Crystal; Symmetry; System; measured; Theory; Remark; Result
3R-MoSe2; -; -; MoSe2 (P63/mmc): smallest direct gap = 1.54 eV (spectroscopic ellipsometry); B1WC; -; calculated direct band gap 2.268 eV
OsRbF6; No. 166; -; -; SevenNet-l3i5 (machine-learned potential); -; "single-crystal elastic constant C44 5.61 GPa; polycrystalline Poisson's ratio ν (Hill average) 0.329; longitudinal sound velocity vl (polycrystalline) 2.557 km s⁻¹; polycrystalline shear wave velocity 1.290 km s⁻¹; ΘD (elastic) 165.9 K"
inverse Heusler SnRuMn2; No. 216; -; -; SevenNet-l3i5 (machine-learned potential); -; volume per atom 15.5 A^3/atom
Bi2BaO6; No. 162; -; -; DFT-LDA; -; volume per atom 17.0 A^3/atom
Cd2BN2Cl; No. 15; -; -; DFT (PBEsol); -; average electron effective mass 0.40 m_e
Cd5ZnTe6; No. 157; -; -; DFT (PBEsol); doubtful; static dielectric constant ε0 11.4
NbNS; No. 71; -; -; HSE06 hybrid DFT; without LO-TO splitting; highest phonon wavenumber at q = 0 (without LO–TO splitting) 1007 cm⁻¹
CsRb4ICl4; Imm2; -; -; r2SCAN+D3(BJ)-ATM; -; mixing energy relative to CsRb4I5 and CsRb4Cl5 in the Immm structure 16.28 meV atom⁻¹
RuAl7; Pmmm; -; -; PET-OMAD-S (machine-learned potential); -; volume per atom 15.2 A^3/atom
VNbSc2O7; No. 8; -; -; r2SCAN meta-GGA; -; "frequency of the highest optical mode at Γ in the computed cell 878.3 cm⁻¹; maximum spin magnetic moment on a single atom 1.459 μ_B"
Zr6C5; C2/m; on the lattice of Ti6C5; -; HSEsol; -; average DOS within approximately ±0.4 eV of the Fermi level 0.173 states/eV per atom
AlAsSiSe; No. 156; -; -; r2SCAN+D3(BJ); -; hole effective mass mh* harmonically averaged over directions 0.387 m_e
Zn2Sn3Mg3O8; No. 99; -; -; HSE06 hybrid DFT; -; average electron effective mass 0.37 m_e
MoNi2; Cmcm; -; -; DFT-LDA; -; volume per atom 11.6 A^3/atom
CuPdLa2Ge2; No. 187; at the lattice parameters of La2NiCuGe2; -; r2SCAN meta-GGA; -; "mean nearest-neighbor separation 2.691 Å; mean distance d_avg of the 3 nearest atoms from the Pd site 2.424 Å"
MoAs; No. 63; -; -; r2SCAN meta-GGA; -; volume per atom 16.6 A^3/atom
ZnPtBaGe2; No. 119; -; -; HSE06 hybrid DFT; -; average DOS within approximately ±0.2 eV of the Fermi level 0.328 states/eV per atom
ordered Mo0.5W0.5O3; No. 35; -; -; SG4; doubtful; hole effective mass mh* harmonically averaged over directions 1.688 m_e
Bi2Sr2O7; No. 74; uniaxial ε_[001] = -2.4%, ε⊥ = 0; -; r2SCAN meta-GGA; -; calculated direct band gap 1.136 eV
Hf3ScTa4Ga4; I4mm; -; -; optB88-vdW; -; average DOS within approximately ±0.4 eV of the Fermi level 0.765 states/eV per atom
Ni2HfSi2; No. 139; -; -; DFT (PBEsol); -; average DOS within approximately ±0.2 eV of the Fermi level 0.528 states/eV per atom
IrB; No. 187; -; -; DFT (PBEsol); -; lowest zone-centre optic mode frequency (negative when imaginary) 423.4 cm⁻¹
ordered Zn1.5Hg0.5WO4; No. 1; uniaxially strained by +2.4% along [001]; -; LC-ωPBE; -; calculated direct band gap 6.606 eV
AlGaOs; No. 107; -; -; DFT (PBEsol); -; "lowest zone-centre optic mode frequency (negative when imaginary) 177.1 cm⁻¹; direction-averaged lattice contribution to the thermal conductivity at 300 K 17.39 W m⁻¹ K⁻¹; κL perpendicular to c at 300 K 18.21 W m⁻¹ K⁻¹; lattice thermal conductivity parallel to c (300 K) 15.76 W m⁻¹ K⁻¹; average lattice thermal conductivity of the isotopically pure crystal at 300 K 17.89 W m⁻¹ K⁻¹"